Sr<sub>2</sub>PtO<sub>4</sub> [Imma, #74] by GGA-PBEsol -> formation energy -1.85 eV per atom
CdHg<sub>4</sub>Zn<sub>3</sub>Se<sub>8</sub> [R3m, #160] by GGA-PBEsol -> c<sub>44</sub> 15.84 GPa, Hill-averaged Poisson ratio 0.355, longitudinal wave velocity of the polycrystalline aggregate 3.370 km s⁻¹, transverse wave speed c<sub>T</sub> in a polycrystalline solid 1.598 km s⁻¹, θ<sub>D</sub>^el 180.1 K
La<sub>2</sub>Pt<sub>2</sub>O<sub>3</sub>N [Fmmm, #69] by r²SCAN -> near-Fermi-level density of states (DOS, window half-width ≈ 0.2 eV) 0.199 states/eV per atom
AgCuIn<sub>2</sub>Te<sub>4</sub> [I-42m, #121], biaxially strained by +2% in the (001) plane by PET-OMat-S (machine-learned potential) -> mean atomic volume 33.5 Å^3/atom
La<sub>2</sub>GaGe [Fm-3m, #225] by mBEEF -> mean atomic volume 26.0 Å^3/atom
K<sub>2</sub>PbI<sub>4</sub> [C2/m, #12] by HSE -> mean distance d<sub>avg</sub> of the 12 nearest atoms from the K site 4.096 Å
AlSiSe [R-3m, #166], keeping the AlSiS lattice by HSEsol -> calculated lowest direct band-gap energy E<sub>dir</sub> 2.650 eV
CaZr2Co2 [I4/mmm] by r²SCAN-L -> formation energy -0.05 eV per atom
Ca<sub>3</sub>IrAl<sub>3</sub>Si<sub>2</sub> [P-62m, #189] by OFR2 -> formation energy -0.59 eV per atom
BaScSn [P4/nmm, #129] by HISS -> near-Fermi-level density of states (DOS, window half-width ≈ 0.2 eV) 0.864 states/eV per atom
La<sub>3</sub>AlS [Pm-3m, #221], keeping the La<sub>3</sub>ScS lattice by GGA-PBEsol -> near-Fermi-level density of states (DOS, window half-width ≈ 0.2 eV) 0.650 states/eV per atom
Ba<sub>4</sub>Pd<sub>4</sub>Te<sub>3</sub>Se [Imm2, #44] by HSE -> formation energy referenced to the P63/mmc phases of BaPdTe and BaPdSe 6.997 meV per atom
AlPbO<sub>3</sub> [P-31m, #162], uniaxially strained by +1% along [11-20], zero transverse strain by r²SCAN -> ΔE vs. the undeformed cell 0.950 meV per atom, uniaxial tensile stress (negative in compression) 2.028 GPa
LuZnPO [R-3m, #166], -0.8% [1-100] uniaxial strain by GGA-PBEsol -> ΔE vs. the undeformed cell 0.508 meV per atom, uniaxial tensile stress (negative in compression) -1.320 GPa
cubic perovskite CsHgF3 [Pm-3m] by GGA-PBEsol (remark: without LO-TO splitting) -> ω<sub>max</sub>(Γ) 361 1/cm
ZnCd<sub>3</sub>SeS<sub>2</sub>Te [Cm, #8] by PET-OMat-S (machine-learned potential) -> transverse wave speed c<sub>T</sub> in a polycrystalline solid 1.795 km s⁻¹, θ<sub>D</sub>^el 198.0 K
IrSnS [P21/c] by GGA-PBEsol -> bulk modulus B<sub>0</sub> 149 GPa
Li<sub>2</sub>SrTe<sub>2</sub> [P-3m1, #164] by GGA-PBEsol (remark: without LO-TO splitting) -> ω<sub>max</sub>(Γ) 315 1/cm
Pb<sub>4</sub>GeSn<sub>3</sub> [P-43m, #215] by HSE -> near-Fermi-level density of states (DOS, window half-width ≈ 0.2 eV) 0.139 states/eV per atom
NbRuNiAl [I-4m2] by HSE -> mean atomic volume 13.9 Å^3/atom
PbHg<sub>2</sub>ZnTe<sub>4</sub> [R3m, #160], keeping the CdHg<sub>2</sub>ZnTe<sub>4</sub> lattice by GGA-PBEsol -> calculated lowest direct band-gap energy E<sub>dir</sub> 0.410 eV
Ni<sub>3</sub>RhZr<sub>8</sub> [P422, #89] by GGA-PBEsol -> formation energy -0.41 eV per atom
LaAuO [P4/nmm] by r²SCAN (remark: doubtful) -> electron band mass 0.32 m_e
ZrRuCoSi<sub>2</sub> [I-4m2, #119] by SevenNet-0 (machine-learned potential) -> formation energy -0.80 eV per atom
NiIn<sub>2</sub> [P4/mmm, #123] by BEEF-vdW -> θ<sub>D</sub>^el 246.4 K
SrAuIn<sub>2</sub>Ge [I4mm, #107] by GGA-PBEsol -> near-Fermi-level density of states (DOS, window half-width ≈ 0.2 eV) 0.268 states/eV per atom, free-carrier plasma energy averaged over all directions 4.491 eV, ω<sub>p</sub> (basal plane) 5.106 eV, ħω_p,c 2.893 eV, direction-averaged ρλ 21.94 10⁻¹⁶ Ω m², in-plane ρ<sub>0</sub> × λ (⊥ c) 17.12 10⁻¹⁶ Ω m²
AgCuZnSiSe4 [I-4] by PET-MAD-S 1.6 (machine-learned potential) -> mean atomic volume 22.6 Å^3/atom
ScGe<sub>2</sub>SbS<sub>5</sub> [Cm, #8] by HSE -> largest normal-mode wavenumber at the simulation cell's Brillouin-zone center 323.5 1/cm
Al<sub>7</sub>P<sub>2</sub>As<sub>3</sub>Sb<sub>2</sub> [R3m, #160] by r²SCAN -> formation energy -0.51 eV per atom
spinel zinc gallate [Fd-3m, #227], at a pressure of 3 GPa by GGA-PBEsol (remark: without LO-TO splitting) -> ω<sub>max</sub>(Γ) 701 1/cm [experiment: ZnGa2O4 (Fd-3m) at ambient pressure: highest zone-centre phonon 714 cm⁻¹ (Raman)]
La<sub>2</sub>RuZn<sub>3</sub> [R-3m, #166] by GGA-PBEsol -> formation energy -0.27 eV per atom
HfMo<sub>2</sub>SiC<sub>4</sub> [P3m1, #156] by r²SCAN (remark: without LO-TO splitting) -> ω<sub>max</sub>(Γ) 775 1/cm